First-principles data

According to r2SCAN, Zr4Cr (R-3m) (remark: doubtful: two programs disagree under PBEsol) has a crystal density of 6.731 g cm⁻³.

At the HSE06 level, FrCs2TaO4 (I-42m) shows a crystal density of 5.685 g cm⁻³, an average nearest-neighbour interatomic distance of 2.315 angstrom, a lattice constant a of 7.237 angstrom, a c lattice constant of 8.186 angstrom and a mean Cs-site bond distance (CN = 4) of 2.930 angstrom.

According to PBEsol, Li2GeS3 (Cc) has a crystal density of 2.532 g cm⁻³, an average nearest-neighbour interatomic distance of 2.258 angstrom, a lattice constant a of 6.538 angstrom, a unit-cell parameter b of 11.88 angstrom, a c lattice constant of 6.376 angstrom and a lattice angle β of the conventional cell of 104.5 °.

At the r2SCAN level, half-Heusler TaCoSn (F-43m) shows a crystal density of 11.47 g cm⁻³, an average nearest-neighbour interatomic distance of 2.564 angstrom, a lattice constant a of 5.922 angstrom and a mean Ta-site bond distance (CN = 4) of 2.564 angstrom. As measured, TaCoSn (F-43m) has a = 5.94 Å.